Computed values

* ordered In0.125Ga0.875Se (space group P3m1), -4.5% (0001) biaxial strain: HSE06@PBE theoretical band gap 1.90 eV
* ordered Ge0.5Si0.5O2 (space group P-421m), +0.5% uniaxial deformation along [001]: LAK theoretical band gap 4.09 eV
* Al6Cu4CoRu (space group P2/m), at 3 GPa: PBEsol theoretical band gap 0.00 eV
* GeBiSbTe4 (space group P2), +2.4% (001) biaxial strain: PBE (remark: doubtful: the gap is so narrow that the bands may be crossed or inverted) theoretical band gap 0.03 eV; vs measured: unstrained GeBiSbTe4 (trigonal, R-3m): band gap 0.2 eV
* 6H-SiC (space group P63mc), +2.4% biaxial strain in the (11-20) plane: PBEsol theoretical band gap 1.66 eV; vs measured: unstrained SiC (6H, P63mc): band gap 3.0 eV (indirect)
* LaGe (space group Pnma): r2SCAN+rVV10 theoretical band gap 0.00 eV; vs measured: band gap 0 eV (a metal, no gap)
* NiSe, isolated sheet: PBE+SOC theoretical band gap 0.00 eV
* diamond (C), +1.5% uniaxial deformation along [001]: PBEsol theoretical band gap 3.82 eV; vs measured: C (diamond, Fd-3m): band gap 5.45 eV (undoped)
* Li4SiO4 (space group Cmcm): PBE theoretical band gap 5.50 eV
* Al2CO (space group P-6m2): GW (G₀W₀@PBE) theoretical band gap 3.27 eV
* AlGa3In2N6 (space group Cm), +1.5% (001) biaxial strain: PBEsol theoretical band gap 1.00 eV
* YLa5O9 (space group P3m1), -0.75% (11-20) biaxial strain: PBE0@PBE theoretical band gap 6.53 eV